{"formula": "orthorhombic Cu2GeS3", "sg": "Cmc2_1, No. 36", "xc": "PET-MAD-S 1.6 (machine-learned potential)", "Voigt–Reuss–Hill shear modulus [GPa]": 33.09, "Young's modulus (Voigt–Reuss–Hill average) [GPa]": 86.95, "Poisson's ratio (Hill)": 0.314, "longitudinal acoustic velocity (polycrystalline average) [km/s]": 5.220, "polycrystalline transverse sound velocity [km/s]": 2.719, "Debye temperature ΘD from the average sound velocity [K]": 343.8, "expt.": "Cu2GeS3 (Cc): Debye temperature = 254 K (300 K); Cu2GeS3 (high-temperature cubic, F-43m): longitudinal speed of sound = 5.66 km/s (polycrystal, ultrasonic)"}
{"formula": "Sr2InSbO6", "sg": "C2/m", "xc": "MACE-MPA-0 (machine-learned potential)", "Voigt–Reuss–Hill shear modulus [GPa]": 61.34, "Young's modulus (Voigt–Reuss–Hill average) [GPa]": 159.2, "Poisson's ratio (Hill)": 0.297, "longitudinal acoustic velocity (polycrystalline average) [km/s]": 5.924, "polycrystalline transverse sound velocity [km/s]": 3.180, "Debye temperature ΘD from the average sound velocity [K]": 439.7}
{"formula": "tetragonal Ga4GeSb2Te", "sg": "I-42m, No. 121", "xc": "PBEsol", "Voigt–Reuss–Hill shear modulus [GPa]": 30.29, "Young's modulus (Voigt–Reuss–Hill average) [GPa]": 75.89, "C11 [GPa]": 79.27, "C12 [GPa]": 37.38, "C13 [GPa]": 36.72, "C33 [GPa]": 80.44}
{"formula": "tetragonal InP", "sg": "P4_2/mnm, No. 136", "xc": "PET-OMAD-S (machine-learned potential)", "Voigt–Reuss–Hill shear modulus [GPa]": 20.98, "Young's modulus (Voigt–Reuss–Hill average) [GPa]": 56.32, "E − EZB [meV/atom]": 70.32, "Poisson's ratio (Hill)": 0.342, "empirically estimated Vickers hardness [GPa]": 3.168, "longitudinal acoustic velocity (polycrystalline average) [km/s]": 4.404, "expt.": "InP (F-43m): Young's modulus = 89 GPa, Poisson's ratio = 0.292 (isotropic average of measured elastic constants), Knoop hardness = 5.4 GPa, longitudinal speed of sound = 5.13 km/s; InP (zincblende, F-43m): shear modulus = 36.5 GPa (isotropic polycrystal average)"}
{"formula": "BaSe3", "sg": "P4/mbm", "xc": "PET-OMat-S+D3(BJ) (machine-learned potential)", "Voigt–Reuss–Hill shear modulus [GPa]": 22.82, "Young's modulus (Voigt–Reuss–Hill average) [GPa]": 58.56, "ΔE relative to P-421m [meV/atom]": 47.00, "Poisson's ratio (Hill)": 0.283, "longitudinal acoustic velocity (polycrystalline average) [km/s]": 3.609, "polycrystalline transverse sound velocity [km/s]": 1.986}
{"formula": "tetragonal Ba2ZrGeO6", "sg": "P4/mmm, No. 123", "xc": "PBEsol", "Voigt–Reuss–Hill shear modulus [GPa]": 106.0, "Young's modulus (Voigt–Reuss–Hill average) [GPa]": 261.5, "C11 [GPa]": 300.6, "C12 [GPa]": 91.29, "C13 [GPa]": 93.53}
{"formula": "PtNiCu2", "sg": "P4/mmm", "xc": "EAM (force field)", "Voigt–Reuss–Hill shear modulus [GPa]": 58.96, "Young's modulus (Voigt–Reuss–Hill average) [GPa]": 159.5, "C11 [GPa]": 229.3, "C12 [GPa]": 172.0, "C13 [GPa]": 154.8, "C33 [GPa]": 208.1}
{"formula": "hexagonal KInGe", "sg": "P-6m2, No. 187", "xc": "MACE-MPA-0 (machine-learned potential)", "Voigt–Reuss–Hill shear modulus [GPa]": 13.26, "Young's modulus (Voigt–Reuss–Hill average) [GPa]": 33.81, "C11 [GPa]": 66.25, "C12 [GPa]": 30.94, "C13 [GPa]": 9.27, "C33 [GPa]": 26.65}